First-principles data

LiCaVO4 in Imma by r2SCAN (remark: without LO-TO splitting) => top optical phonon 856 cm-1
Be2C6N6Ru in Immm, No. 71 by r²SCAN+rVV10 (remark: without LO-TO splitting) => top optical phonon 2269 cm-1
AsF6Li in R-3, No. 148 by r²SCAN+rVV10 (remark: without LO-TO splitting) => top optical phonon 686 cm-1; vs lab value: highest zone-centre phonon 712 cm⁻¹ (powder, infrared absorption)
Ge3Os2 in Pbcn, No. 60 by r²SCAN+rVV10 (remark: without LO-TO splitting) => top optical phonon 324 cm-1
B2Na3O6Sc in Pnnm, No. 58 by r2SCAN (remark: without LO-TO splitting) => top optical phonon 1418 cm-1
ordered KTa0.5Nb0.5O3 in Pm, No. 6 by r2SCAN (remark: without LO-TO splitting) => top optical phonon 882 cm-1
KPdRbTe2 in Pmmn, No. 59 by r²SCAN+rVV10 (remark: without LO-TO splitting) => top optical phonon 197 cm-1
InO3Pr in Pnma, No. 62 by r2SCAN (remark: without LO-TO splitting) => top optical phonon 614 cm-1